| compound | functional | V/N [Å³ per atom] | experimental value |
|---|---|---|---|
| sulvanite Cu₃NbS₄ | DFT-r2SCAN | 21 | volume 20.80 Å³/atom (294 K, diffraction) |